When HfAsPS2 (No. 160) is calculated with r2SCAN+rVV10, the mean atomic volume is 23.3 A^3/atom.
We ran GGA-PBE on Ti2B (No. 140) and found that its mean atomic volume is 12.7 A^3/atom.
We ran r2SCAN+U on V4O9(OH) (Aem2) and found that its mean atomic volume is 12.3 A^3/atom.
When YCo4B (P6/mmm) (no spin) is calculated with r²SCAN, the mean atomic volume is 11.8 A^3/atom. Experiment gives YCo4B (P6/mmm) a volume of 12.54 Å³/atom (diffraction).